DFT results

MnPt7 [I4/mmm, No. 139], +1.5% uniaxial strain parallel to [110] | PET-OMat-S (machine-learned potential) | energy relative to the unstrained cell: 1.869 meV/atom | uniaxial stress, positive in tension: 2.467 GPa
MnNi5Cu6 [Immm, No. 71], at 3 GPa | r2SCAN+rVV10 | magnetic moment: 0.5 μB/atom
TaPt3Se8 [C2/m, No. 12], at 2 GPa | rVV10 | volume: 22 Å³/atom
NpRu2Si2 [I4/mmm, No. 139] | optB86b-vdW+SOC | density of states within about 0.2 eV of the Fermi level: 1.496 states/eV per atom | largest spin moment on one atom: 2.870 μB | largest orbital moment on one atom, in size: 3.311 μB [expt.: ordered moment = 1.5 μB (for Np)]
BaCa2NP [P4/mmm, No. 123], at 4.5 GPa | PBEsol | volume: 22 Å³/atom
CaHgGe [P6_3/mmc, No. 194] | BEEF-vdW | density of states within about 0.2 eV of the Fermi level: 0.123 states/eV per atom
B2NSb, sheet | PBEsol (remark: without LO-TO splitting) | highest zone-center phonon: 1131 cm-1
SeTe [C2/m, No. 12], biaxial ε∥ = +1%, (001) plane | HSE06+D3(BJ) | calculated band gap: 0.0 eV [expt.: unstrained Se0.5Te0.5 (alloy, P3121): optical gap = 0.75 eV (approximate, nominal composition, optical absorption)]